DFT results

formula; symmetry; case; theory; remark; result; measured
chalcopyrite ZnSnP2; I-42d; -; GGA-PBE; -; "C13 47.34 GPa; C33 101.6 GPa; C44 50.79 GPa; isotropic Poisson ratio (VRH) 0.250; longitudinal sound speed in the polycrystalline material 5.156 km s⁻¹; shear sound speed (polycrystalline) 2.978 km s⁻¹"; -
CdMgC2S6; R-3; +1% biaxial strain in the (0001) plane; r²SCAN; -; "cell parameter a 5.999 Å; lattice parameter c 18.66 Å; volumetric mass density 3.024 g cm⁻³; mean nearest-neighbour distance 1.898 Å; minimum first-shell coordination distance d_min of Mg 2.604 Å; longest center-to-vertex distance in the Mg coordination polyhedron 2.604 Å"; -
Fe; I4/mmm; +2.25% shear strain between [100] and [001]; SCAN; -; net magnetization 0.00 μ_B/atom; Fe (bct, I4/mmm): saturation moment per atom = 2.2 μB (40 K, 0.8 nm film on MgO(001), Au capped, polarised neutron reflection)
BaK2S2; P-3m1; on the lattice of BaAg2S2; GGA-PBEsol; -; "mean nearest-neighbour distance 2.805 Å; average K-site bond length (4 nearest neighbors) 2.792 Å"; -
TaReS2Te2; Imm2; -1.5% biaxial strain in the (010) plane; r²SCAN; -; "longest center-to-vertex distance in the Ta coordination polyhedron 2.398 Å; ε⊥ (normal to the (010) plane) 1.660 %"; -
CdHg3I8; P-42m; -; PET-OMat-S+D3(BJ) (machine-learned potential); without LO-TO splitting; ω_max(Γ) 154 1/cm; -
YPbAsI2; P-6m2; -; rVV10; -; "volumetric mass density 4.646 g cm⁻³; mean nearest-neighbour distance 3.095 Å; cell parameter a 4.645 Å; lattice parameter c 11.95 Å; average As-site bond length (3 nearest neighbors) 2.682 Å"; -
LaNi2Ge2; I4/mmm; +1% uniaxial strain along [001], other dimensions held; GGA-PBEsol; -; lowest zone-center optical phonon frequency (negative if imaginary) 27.46 1/cm; -
Al4PAs3; Pmm2; +3% biaxial strain in the (001) plane, other dimensions held; GW (G0W0 from PBE); -; calculated bandgap energy 1.93 eV; -
ZnWO4; -; sheet, +1% biaxial strain in its plane; GGA-PBEsol; -; IP 7.63 eV; -
W2MoS6O3; Cmmm; at 1 GPa; GGA-PBEsol; -; electronic density of states near the Fermi level (within about 0.4 eV) 0.304 states/eV per atom; -
orthorhombic GeS; -; -; rev-vdW-DF2; -; electron effective mass 0.26 m₀; -
La2ScAlO6; C2/m; +1.5% biaxial strain in the (100) plane; r²SCAN; -; "cell parameter a 9.572 Å; unit-cell parameter b 5.611 Å; lattice parameter c 5.662 Å; volumetric mass density 6.014 g cm⁻³; mean nearest-neighbour distance 2.037 Å; minimum first-shell coordination distance d_min of La 2.407 Å"; -
Ag4VO4; I-4; -; LDA; doubtful; electronic density of states near the Fermi level (within about 0.2 eV) 0.231 states/eV per atom; -
Sn2PbSi; P3m1; -; PET-OMAD-S (machine-learned potential); -; average volume per atom 32.1 Å3/atom; -
Zr2TiTaSi8; P2; -; r²SCAN; -; electronic density of states near the Fermi level (within about 0.4 eV) 0.236 states/eV per atom; -
zinc-blende AlAs; F-43m; -; GW (G0W0 from PBE); -; calculated lowest direct bandgap 2.711 eV; smallest direct gap = 3.14 eV (zincblende, 300 K, transmission)
HfSn2GeO8; Cmm2; -3% uniaxial strain along [100]; LDA; -; electron effective mass 0.29 m₀; -
CdZn3S2Se2; P3m1; -; GGA-PBE; doubtful; total (electronic + ionic) dielectric constant 10.8; -
2H delafossite CuInO2; -; -1.2% biaxial strain in the (0001) plane; PBE0; -; calculated lowest direct bandgap 3.459 eV; -
Ga6PAs5; P3m1; -; HSE; -; calculated lowest direct bandgap 1.580 eV; -
BiNbO4; Cmmm; -; GGA-PBEsol; -; average volume per atom 14.0 Å3/atom; BiNbO4 (P-1): volume = 13.55 Å³/atom (diffraction)
Ag5PS4Cl2; Amm2; +3% uniaxial strain along [001], other dimensions held; PBE+D3; -; harmonic mean of the directional hole effective masses 1.481 m₀; -
YB6; Pm-3m; on the lattice of LaB6; PET-MAD-S 1.6 (machine-learned potential); -; lowest zone-center optical phonon frequency (negative if imaginary) -73.92 1/cm; -